Simulation summary

Compound & Symmetry & System & experimental value & Theory & Remark & Result \\
\hline
Cu2GeO2 & C2/c & - & - & r2SCAN & without LO-TO splitting & highest optical phonon frequency at Γ 594 cm^-1 \\
PtNi5Sn2 & No. 139 & - & - & PBEsol & - & Hill-averaged shear modulus GH 87.98 GPa; VRH-averaged elastic modulus E 229.7 GPa; elastic stiffness constant C11 320.8 GPa; elastic stiffness constant C12 125.7 GPa; elastic stiffness constant C13 151.4 GPa; elastic stiffness constant C33 273.6 GPa \\
barium aluminum tantalate & No. 123 & - & - & PBEsol & without LO-TO splitting & highest optical phonon frequency at Γ 707 cm^-1 \\
Mg2ScWSO5 & No. 1 & - & - & SCAN+rVV10 & - & electronic density of states near the Fermi level (within about 0.4 eV) 0.358 states/eV per atom \\
β-tin & - & +0.5% uniaxial strain along [001] & - & PBEsol & - & lowest optical phonon frequency at Γ (imaginary shown as negative) 43.20 cm^-1 \\
Ta2Nb3VC3 & P3m1 & - & - & r2SCAN & - & electronic density of states near the Fermi level (within about 0.2 eV) 0.302 states/eV per atom \\
cubic BAs & F-43m & - & volume = 13.63 Å³/atom (diffraction) & MACE-MPA-0+D3(BJ) (machine-learned potential) & - & average volume per atom 13.6 Å3/atom \\
Sn5PbAs6 & Cm & - & - & r2SCAN+D3(BJ) & - & enthalpy of formation -0.04 eV atom⁻¹ \\
VMo & No. 227 & - & - & r2SCAN & - & K0 234 GPa \\
Fr2LuInI6 & No. 225 & - & - & r2SCAN & - & ε∞ (isotropic average) 3.914; static refractive index n(0) averaged over directions 1.978; linear birefringence (e-ray index minus o-ray index) 0.000 \\
Li2MgGeTe4 & I-4 & - & - & PBEsol & - & K0 26 GPa \\
Ga2GeSe & No. 122 & - & - & r2SCAN & - & average volume per atom 23.8 Å3/atom \\
ordered Ba0.75Ca0.25 & No. 187 & - & - & PBEsol & - & volumetric mass density 3.541 g/cc; ⟨dNN⟩ 4.151 Å; unit-cell edge length a 4.207 Å; cell parameter along the c axis 13.83 Å; average distance from the Ca site to its 12 nearest neighbors 4.169 Å \\
Ge3Si2C3 & No. 42 & - & - & TM & doubtful: the cell isn't fully relaxed & enthalpy of formation 0.25 eV atom⁻¹ \\
InAl3N3Sb & No. 6 & on the lattice of InAl3N3As & - & r2SCAN & - & lowest optical phonon frequency at Γ (imaginary shown as negative) 43.10 cm^-1 \\
Be3N2 & P63/mmc & - & - & r2SCAN & - & lowest optical phonon frequency at Γ (imaginary shown as negative) 246.9 cm^-1; c-axis lattice thermal conductivity at 300 K 26.67 W m-1 K-1 \\